Calculated properties

At the HSE06 level, double perovskite Ca3WO6 shows a static dielectric constant of 26.4. Experiment gives Ca3WO6 (P21/c) a static permittivity of 15.3 (polycrystal, microwave dielectric measurement).
At the r²SCAN level, orthorhombic MnB2 (manganese boride) in Pnma, no. 62 shows a formation energy of -0.16 eV/atom. Experiment gives MnB2 (P6/mmm) a formation enthalpy of -94.14 kJ/mol (298 K).
At the r²SCAN level, full-Heusler Fe2TiSi shows a calculated band gap of 0.79 eV. In experiments on Fe2TiSi (full Heusler L2_1, Fm-3m), the band gap is 0.4 eV (film, 300 K, optical absorption).
At the r²SCAN level, monoclinic Ba1 Ca4 N6 Si2 in C2/c, no. 15 shows a shear modulus of 42 GPa and a Young's modulus of 110 GPa.
At the HSE06 level, tetragonal Al2 Ge1 N4 Zn1 in I-42m, no. 121 shows a calculated least direct gap of 4.23 eV and a calculated band gap with spin-orbit coupling of 4.22 eV.
According to r²SCAN, monoclinic Ir1 O12 Rh1 W2 Y2 in Pc, no. 7 has a density of 8.08 g/cm³, an energy above competing phases of 42 meV/atom and a cohesive energy of 6.32 eV/atom.
According to r²SCAN, the (11-2) facet of monoclinic La2TiRuO6 (lanthanum titanium ruthenium oxide) in P2_1/c, no. 14 has a surface energy of 1.36 J/m2.
At the r2SCAN+rVV10 level, tetragonal As1 La1 Te1 Yb1 in P4/mmm, no. 123 (face: (0 0 1)) shows a share of the equilibrium shape on {001} of 38 %.
At the r²SCAN level, NiCu4Al in P-6 shows a density of 8.11 g/cm³, an energy above competing phases of 57 meV/atom, a cohesive energy of 4.14 eV/atom and a states at Fermi level of 0.35 per eV per atom.
According to HSE06, as a correction to r2SCAN+U+rVV10, the (0001) surface of MnReAsO7 in P-3 has an ionisation energy by HSE06 of 8.81 eV and an electron affinity by HSE06 at the most stable face of 5.49 eV.
According to HSE06, GaO in Pbca has a calculated least direct gap of 3.11 eV and a calculated band gap with spin-orbit coupling of 3.11 eV.
At the r2SCAN+rVV10 level, trigonal YF3 (yttrium fluoride) in P-3c1, no. 165 shows a density of 5.34 g/cm³, an energy above competing phases of 21 meV/atom and a cohesive energy of 6.27 eV/atom. Experiment gives YF3 (Pnma) a density of 5.069 g/cm³ and a cohesive energy of 6.14 eV per atom (heats of formation).